Computed values

* BeCd₂ZnS₄ [R3m]: PET-OMat-S (machine-learned potential) second-order elastic constant C44 20.97 GPa, Hill-averaged Poisson ratio 0.334, longitudinal sound velocity vl (polycrystalline) 4.732 km s⁻¹, S-wave velocity of the polycrystalline material 2.361 km s⁻¹, Debye temperature from elastic wave velocities 283.3 K
* PtCd4 [I4/m]: PET-OMat-S (machine-learned potential) second-order elastic constant C44 29.49 GPa, ω_max(Γ) of the simulation cell 139.8 cm^-1, Hill-averaged Poisson ratio 0.387, longitudinal sound velocity vl (polycrystalline) 3.100 km s⁻¹, S-wave velocity of the polycrystalline material 1.331 km s⁻¹, Debye temperature from elastic wave velocities 165.7 K
* Au₁₂InSi [R-3]: PET-OMAD-S (machine-learned potential) second-order elastic constant C44 23.78 GPa, ω_max(Γ) of the simulation cell 310.3 cm^-1, Hill-averaged Poisson ratio 0.445, longitudinal sound velocity vl (polycrystalline) 3.011 km s⁻¹, S-wave velocity of the polycrystalline material 0.947 km s⁻¹, Debye temperature from elastic wave velocities 124.4 K
* Rb₃AuI₂ [I4/mmm]: PET-MAD-S 1.6+D3(BJ) (machine-learned potential) second-order elastic constant C44 2.56 GPa, Hill-averaged Poisson ratio 0.276, longitudinal sound velocity vl (polycrystalline) 2.118 km s⁻¹, S-wave velocity of the polycrystalline material 1.179 km s⁻¹, Debye temperature from elastic wave velocities 108.9 K
* Mg₃Sc₃Pd₂Au [P-62m]: PET-OMat-S (machine-learned potential) second-order elastic constant C44 32.33 GPa, Hill-averaged Poisson ratio 0.405, longitudinal sound velocity vl (polycrystalline) 4.144 km s⁻¹, S-wave velocity of the polycrystalline material 1.659 km s⁻¹, Debye temperature from elastic wave velocities 206.6 K
* chalcopyrite AgInTe₂: SOGGA second-order elastic constant C44 20.25 GPa, Hill-averaged Poisson ratio 0.359, longitudinal sound velocity vl (polycrystalline) 3.277 km s⁻¹, S-wave velocity of the polycrystalline material 1.539 km s⁻¹, Debye temperature from elastic wave velocities 161.5 K; vs expt.: longitudinal speed of sound 3.159 km/s (diamond-like, ceramic, ultrasonic resonance interference), transverse speed of sound 1.5 km/s (at room temperature, by ultrasonic pulse-echo, on a polycrystal), Debye temperature 156 K (calorimetric, low-temperature heat capacity)
* Zr₄AsN₂S [P-6m2]: PET-OMat-S (machine-learned potential) second-order elastic constant C44 125.9 GPa, Hill-averaged Poisson ratio 0.252, longitudinal sound velocity vl (polycrystalline) 6.656 km s⁻¹, S-wave velocity of the polycrystalline material 3.835 km s⁻¹, Debye temperature from elastic wave velocities 508.3 K
* CaY₂Pd [P4/mmm]: MACE-MPA-0 (machine-learned potential) second-order elastic constant C44 19.16 GPa, Hill-averaged Poisson ratio 0.293, longitudinal sound velocity vl (polycrystalline) 3.687 km s⁻¹, S-wave velocity of the polycrystalline material 1.993 km s⁻¹, Debye temperature from elastic wave velocities 213.6 K